Simulation summary

PBE+D3(BJ) predicts that I-gold monobromide (space group I4$_{1}$/amd, #141) has a volume of 28.2 Å³/atom. Experiment gives it a volume of 27.85 Å³/atom (diffraction).
r2SCAN+D3(BJ)-ATM gives Ba$_{2}$ZrTiO$_{6}$ (space group Pmm2, #25) a volume of 13.9 Å³/atom.
PBEsol gives Cu$_{6}$SeTe$_{5}$ (space group Cm, #8) a volume of 22.9 Å³/atom.
r2SCAN gives BaSrTi$_{2}$O$_{6}$ (BST50) (space group Amm2, #38) (biaxially strained by -2.4% in the (001) plane) a volume of 12.0 Å³/atom.
LDA gives ReCl6 (space group R-3) (-2% uniaxial strain along [0001]) (remark: doubtful) a volume of 21.0 Å³/atom.
GFN1-xTB (tight binding) predicts that Mo2S3Se (space group P3m1) (-1.5% biaxial strain in the (0001) plane) (remark: doubtful: it relaxed to a cell whose proportions differ from the given one's by over 8%) has a volume of 18.0 Å³/atom.
r2SCAN predicts that GeSi3C3Sn (space group Cm) (+1% biaxial strain in the (100) plane) has a volume of 14.1 Å³/atom.
PBEsol predicts that Ga$_{2}$Al$_{2}$PAs$_{3}$ (space group P-4m2, #115) (biaxially strained by -0.5% in the (001) plane) has a volume of 22.0 Å³/atom.
PET-OMAD-S (machine-learned potential) gives MAX-phase niobium gallium carbide a volume of 14.2 Å³/atom.
LDA gives h-boron nitride (space group P6$_{3}$/mmc, #194) (under 3 GPa pressure) a volume of 8.1 Å³/atom. When BN (P63/mmc) at ambient pressure is measured, the volume is 9.04 Å³/atom (diffraction).
PBEsol+U predicts that cubic SrTiO3 (space group Pm-3m) (+1.5% uniaxial strain along [001]) has a volume of 11.9 Å³/atom. In experiments on unstrained SrTiO3 (Pm-3m), the volume is 11.91 Å³/atom (diffraction).
PBE gives LiI (space group Fm-3m) a volume of 27.7 Å³/atom. As measured, it has a volume of 27.00 Å³/atom (diffraction).
PET-OMat-S (machine-learned potential) gives MnPbS2 (space group C2/m) a volume of 21.9 Å³/atom.
r2SCAN gives SiGe$_{3}$ (space group P3m1, #156) (biaxially strained by +1.5% in the (0001) plane) a volume of 22.6 Å³/atom.
PET-OMat-S (machine-learned potential) predicts that Cr3GeO8 (space group Pmmm) has a volume of 9.9 Å³/atom.
PBE+U predicts that AgCuCrF$_{6}$ (space group P4$_{2}$nm, #102) has a volume of 13.4 Å³/atom.
PBE+D3(BJ) predicts that gray antimony (Sb) has a volume of 29.8 Å³/atom. When Sb (R-3m) is measured, the volume is 30.14 Å³/atom (diffraction).
PBE predicts that Hf$_{2}$WTi$_{2}$N$_{5}$ (space group Imm2, #44) has a volume of 10.6 Å³/atom.
MACE-MPA-0 (machine-learned potential) predicts that TiVSi$_{2}$ (space group Immm, #71) (+2% strain applied along the [001] axis) has a volume of 13.7 Å³/atom.
PBEsol predicts that Al4GaInN6 (space group Cm) (uniaxially strained by -1.5% along [100]) has a volume of 11.3 Å³/atom.
PBE gives MgGeO$_{2}$ (space group P3m1, #156) a volume of 15.5 Å³/atom.
r2SCAN predicts that MoSi (space group P213) has a volume of 14.4 Å³/atom.
PBEsol predicts that Y$_{2}$O$_{2}$Se (yttrium oxyselenide) (space group I4/mmm, #139) has a volume of 17.1 Å³/atom.
rev-vdW-DF2 predicts that PtTe (space group R-3m, #166) (biaxially strained by +1% in the (0001) plane) has a volume of 23.3 Å³/atom. Experimentally, unstrained PtTe (R-3m) has a volume of 22.65 Å³/atom (diffraction).
MACE-MPA-0 (machine-learned potential) gives Ti$_{2}$ZrC$_{3}$ (space group I4/mmm, #139) a volume of 11.4 Å³/atom.
PBEsol gives Pb$_{3}$ZrSn$_{2}$O$_{9}$ (space group Cmmm, #65) a volume of 13.8 Å³/atom.
PET-OMAD-S (machine-learned potential) gives 4H-silicon carbide (P63mc before relaxation) a volume of 10.4 Å³/atom. As measured, SiC (R3m) has a volume of 10.36 Å³/atom (diffraction).
PBE predicts that MoWO$_{5}$ (space group Amm2, #38) has a volume of 13.5 Å³/atom.
r2SCAN gives LiScTa (space group P6$_{3}$/mmc, #194) a volume of 18.6 Å³/atom.
PBEsol predicts that Li$_{3}$N (lithium nitride) (space group P6/mmm, #191) (biaxially strained by -3% in the (10-10) plane) has a volume of 10.3 Å³/atom. When unstrained Li3N (P6/mmm) is measured, the volume is 11.36 Å³/atom (diffraction).
SevenNet-l3i5 (machine-learned potential) predicts that Ti3Sn (space group Pm-3m) (+0.75% uniaxial strain along [001]) has a volume of 18.1 Å³/atom.
LAK predicts that cubic LaAlO3 (space group Pm-3m) has a volume of 11.1 Å³/atom. In experiments on it, the volume is 11.11 Å³/atom (diffraction).